When BSeF (Amm2) is calculated with DD-r2SCANH, the calculated electronic band gap is 4.5 eV.

When Hg2OTe (I-42d, no. 122) is calculated with HSE06 hybrid DFT, the calculated electronic band gap is 0.0 eV.

We ran HSE12s on W5Fe (P4/mmm, no. 123) and found that its calculated electronic band gap is 0.0 eV.

When Ca2BiNbO6 (R-3) is calculated with HLE17, the calculated electronic band gap is 2.5 eV.

We ran PBEsol+DMFT on Mg2TiSnO6 (R3, no. 146) and found that its calculated electronic band gap is 4.7 eV.

We ran HSE06 hybrid DFT on BaAu2SiS3Se (P1, no. 1) and found that its calculated electronic band gap is 1.8 eV.

We ran HSE12+SOC on Mg2SbN (R-3m) (on the lattice of Mg2BiN) and found that its calculated electronic band gap is 0.0 eV.

When KNaCdTe2 (I-4m2, no. 119) (on the lattice of KNaHgTe2) is calculated with HSE06 hybrid DFT, the calculated electronic band gap is 1.7 eV.

When pyrite-type GeN2 (Pa-3, no. 205) (+1% biaxial strain in the (001) plane) is calculated with HSE06 hybrid DFT, the calculated electronic band gap is 3.6 eV.

When SrSiN2 (I-42d, no. 122) is calculated with HSE06 hybrid DFT, the calculated electronic band gap is 4.6 eV. As measured, SrSiN2 (P21/c) has an optical gap of 4.2 eV (roughly, at an unstated temperature).

We ran HSE06 hybrid DFT on Ca4Pd (Pm-3m, no. 221) and found that its calculated electronic band gap is 0.0 eV.

We ran HSE12 on MoC (Cmcm, no. 63) and found that its calculated electronic band gap is 0.0 eV. In the lab, MoC (phase not stated) shows a band gap of 0 eV (a metal, no gap).

When CdTi (P-6m2, no. 187) (on the lattice of MgTi) is calculated with HSE12, the calculated electronic band gap is 0.0 eV.

When SrGeV2O8 (P-3, no. 147) is calculated with HSE06 hybrid DFT, the calculated electronic band gap is 4.8 eV.

We ran HSE06 hybrid DFT on Li3Tl (Fm-3m, no. 225) (+1% biaxial strain in the (111) plane) and found that its calculated electronic band gap is 0.0 eV.

We ran r2SCAN meta-GGA on NaCl2 (C2/m, no. 12) and found that its calculated electronic band gap is 3.1 eV.

When CaMgSi (P4/nmm, no. 129) is calculated with HSE06 hybrid DFT, the calculated electronic band gap is 0.5 eV. In experiments on CaMgSi (Pnma), the band gap is 0.26 eV (photoemission).

We ran r2SCAN+rVV10 on CuGe2As3 (Cc, no. 9) and found that its calculated electronic band gap is 0.0 eV.

We ran HSE06 hybrid DFT on BaAg2SiSe4 (I-42m, no. 121) (+1% biaxial strain in the (001) plane) and found that its calculated electronic band gap is 1.1 eV. In the lab, unstrained BaAg2SiSe4 (tetragonal, I-42m) shows a band gap of 1.83 eV.

When MgIrNiGa (I-4m2, no. 119) is calculated with AM05, the calculated electronic band gap is 0.0 eV.

We ran HSE06 hybrid DFT on VTaCO (P-6m2, no. 187) and found that its calculated electronic band gap is 0.0 eV.

When K2NaCaF6 (Fm-3m) (at 6 GPa) is calculated with optB88-vdW, the calculated electronic band gap is 0.0 eV.

When Cd4SSeTe2 (R3m, no. 160) is calculated with r2SCAN0, the calculated electronic band gap is 1.8 eV.

When ZrW2Mo5 (I4/mmm) (on the lattice of TaW2Mo5) is calculated with HSE06 hybrid DFT, the calculated electronic band gap is 0.0 eV.